Simulation summary

When Sb4N3F3 (C2/m) is calculated with PBE+rVV10L, the computed band-gap energy is 0.21 eV. We ran DFT-LDA on ZrW2TiSi4 (Pmm2) (+1% biaxial strain in the (100) plane) and found that its computed band-gap energy is 0.00 eV. When CdSnO2 (P21/m) is calculated with HSE06@PBE, the computed band-gap energy is 1.17 eV. When HfMoS5 (I4mm) (at 3 GPa) is calculated with DFT-LDA, the computed band-gap energy is 0.00 eV. We ran HSE06@PBE on MgTa2O6 (P42/mnm) and found that its computed band-gap energy is 4.81 eV. In experiments on MgTa2O6 (P42/mnm), the band gap is 4.28 eV (absorption edge in optical transmission). We ran PBE0 on zincblende Si0.5Ge0.5 (F-43m) (+3.6% shear strain between [110] and [001]) and found that its computed band-gap energy is 1.60 eV. When Si0.5Ge0.5 (alloy, amorphous) is measured, the optical gap is 1.43 eV (film, hydrogenated a-Si,Ge:H, about 50 at.% Ge, magnetron sputtered, Tauc plot). We ran GW (G0W0 from PBE) on ordered Sn0.5Si0.5O2 (F-43m) and found that its computed band-gap energy is 5.77 eV. We ran GW (G0W0 from PBE) on Al3P2As (P3m1) and found that its computed band-gap energy is 1.96 eV. We ran PBE+D3(BJ) on InNbP2Cl2 (P2/m) (on the lattice of InNbP2Br2) and found that its computed band-gap energy is 0.00 eV. When HfGe2SiO8 (P2/m) is calculated with LAK, the computed band-gap energy is 2.83 eV. When BiSbSeTe2 (C2/m) is calculated with HSE06 hybrid DFT (remark: doubtful: the step to a band edge, which was taken from another method's bands, may not hold here), the computed band-gap energy is 0.15 eV. When Sn3SeTe2 (I4/mmm) is calculated with revPBE, the computed band-gap energy is 0.00 eV. We ran r2SCAN meta-GGA on InScPI (P4mm) and found that its computed band-gap energy is 0.00 eV. When W2MoSi6 (C222) (+0.5% biaxial strain in the (001) plane) is calculated with BLYP, the computed band-gap energy is 0.00 eV. When CaSc2Sn2 (P4mm) (at 4 GPa) is calculated with MS2 (remark: doubtful: so small a gap may close between the k-points), the computed band-gap energy is 0.08 eV. When rocksalt BN is calculated with rSCAN, the computed band-gap energy is 1.10 eV. Measurements on BN (hexagonal (h-BN), P63/mmc) find a band gap of 5.8 eV (reflection). When ordered TaW0.5Mo0.5P2 (P3m1) is calculated with DFT (PBE), the computed band-gap energy is 0.00 eV. We ran HSE06@PBE on Mg4NSbCl2 (I-4m2) and found that its computed band-gap energy is 1.33 eV. When a sheet of PbZrBr6 (-3% biaxial strain in its plane) is calculated with HSE06@PBE, the computed band-gap energy is 3.94 eV. We ran DFT (PBEsol) on W2CoNi (Fm-3m) (at 6 GPa) and found that its computed band-gap energy is 0.00 eV. When RbKCl2 (P4/mmm) is calculated with HSE06 hybrid DFT, the computed band-gap energy is 6.20 eV. When 2H-WSe2 (+1.5% biaxial strain in the (0001) plane) is calculated with r2SCAN meta-GGA, the computed band-gap energy is 0.96 eV. In the lab, unstrained WSe2 (layered bulk crystal, P63/mmc) shows a band gap of 1.32 eV (scanning tunnelling spectroscopy). We ran HSEsol on MgCdSn2O6 (R3) (at 4 GPa) and found that its computed band-gap energy is 3.20 eV. When TlCl (Fm-3m) is calculated with HSE06 hybrid DFT, the computed band-gap energy is 3.17 eV. Experiment gives TlCl (cubic, Pm-3m) a band gap of 3.2 eV.